Simulation summary

| formula | symmetry | case | measured | functional | result |
|---|---|---|---|---|---|
| tetragonal Ba1 Fe1 La2 S5 | I4/mcm | - | - | PBE | density 4.85 g/cm³; energy above competing phases 37 meV/atom; cohesive energy 5.19 eV/atom |
| monoclinic Hf1 O6 Ta1 Y1 | Cc | - | - | r2SCAN | density 8.14 g/cm³; energy above competing phases 43 meV/atom; cohesive energy 7.54 eV/atom |
| AcBr3 | P63/m | - | density = 5.85 g/cm³ (298 K) | r2SCAN+rVV10 | density 5.82 g/cm³; energy above competing phases -432 meV/atom; cohesive energy 4.46 eV/atom |
| orthorhombic As2 Ba2 Mg1 | Cmc2₁ | - | - | PBE | density 4.51 g/cm³; cohesive energy 3.31 eV/atom |
| CsV3Sb4As | P6/mmm | - | - | r2SCAN | density 5.78 g/cm³; cohesive energy 3.44 eV/atom; states at Fermi level 0.567 per eV per atom |
| orthorhombic Be1 Cr3 O6 | Pmn2₁ | - | - | HSE06 | computed least direct gap 2.03 eV; density 4.68 g/cm³ |
| cubic Mg1 Mn1 N2 | Fd3̄m | - | - | r2SCAN | magnetic moment 0.00 μB/atom |
| orthorhombic Mo1 P2 | Cmc2₁ | - | bulk modulus = 238 GPa (equation-of-state fit to compression data) | r2SCAN | bulk modulus 182 GPa |
| CaZn(CO3)2 | R-3 | - | - | PBE | magnetic moment 0.00 μB/atom |
| orthorhombic I1 Pr1 Se1 | Pnma | - | - | PBE | formation energy -1.63 eV/atom |
| tetragonal Ga3 Sc5 | I4/mcm | - | - | r2SCAN | volume 20.8 Å³/atom |
| monoclinic Li5 O4 Y1 | C2/m | - | - | r2SCANh | computed least direct gap 6.06 eV; density 3.24 g/cm³; energy above competing phases 43 meV/atom |
| monoclinic La1 O6 Sr1 Tc1 V1 | P2₁ | - | - | r2SCAN | magnetic moment 0.10 μB/atom |
| triclinic Cs2 F5 O2 Pa1 | P1 | - | - | r2SCAN+rVV10 | computed least direct gap 2.66 eV |
| Ru2TiSi | Fm-3m | - | band gap = 0.24 eV (polycrystal) | r2SCAN | computed band gap 0.11 eV |
| orthorhombic Li1 O6 Y1 Zr2 | Pmc2₁ | element: Li | - | r2SCAN | binding energy of the loosest Li atom 4.94 eV; voltage for the loosest Li atom 4.94 V; volume that the loosest Li atom takes up -5.1 Å³; change of the cell's net moment with one Li atom removed 1 μB |